With HSE, we obtain for ilmenite-type SnMgO3 a volume per atom of 11.2 Å³ per atom. Calculations on WCaBa2O6 (Fm-3m, No. 225) (spin-restricted) with r²SCAN yield a volume per atom of 14.8 Å³ per atom. As measured, WCaBa2O6 (I4/m) has a volume of 14.81 Å³/atom (diffraction). With r²SCAN, we obtain for V4Ge2C (P-62m, No. 189) a volume per atom of 12.8 Å³ per atom. Calculations on Y4Zr3O12 (P-1) with HSE yield a volume per atom of 13.2 Å³ per atom. Calculations on fcc La (spin-restricted) with r2SCAN+rVV10 yield a volume per atom of 35.9 Å³ per atom. As measured, La (Fm-3m) has a volume of 37.30 Å³/atom (diffraction). With r²SCAN, we obtain for AgNa2P (Cmcm, No. 63) a volume per atom of 21.5 Å³ per atom. Calculations on L10 AgPd (P4/mmm, No. 123) with r²SCAN yield a volume per atom of 16.0 Å³ per atom. Calculations on SnHg3Li3 (Cmmm, No. 65) with r2SCAN+rVV10 yield a volume per atom of 19.4 Å³ per atom.